Simulation summary

| crystal | symmetry | case | functional | volume [Å³ per atom] | measured |
|---|---|---|---|---|---|
| SrZnO₂ | #62 | external pressure of 8 GPa | HSE06 | 13 | SrZnO2 (Pnma) at ambient pressure: volume = 13.90 Å³/atom (diffraction) |
| CuAg | #59 | - | LDA | 14 | - |